[SevenNet-l3i5 (machine-learned potential)] Ga in Cmce: atomic volume = 20.4 Å³/atom [observed: volume 19.47 Å³/atom (diffraction)]
[DFT-r2SCAN] LaAuGe in P63mc, +1.5% biaxial strain in the (0001) plane: out-of-plane strain ε_⊥ for the (0001) orientation = -1.758 %
[HSE06@PBE] B3 beryllium telluride: calculated VBM–CBM gap = 2.57 eV [observed: band gap 2.8 eV]
[DFT-PBEsol] AlB2-type titanium diboride, pressurized to 7.5 GPa: volume change = -2.674 %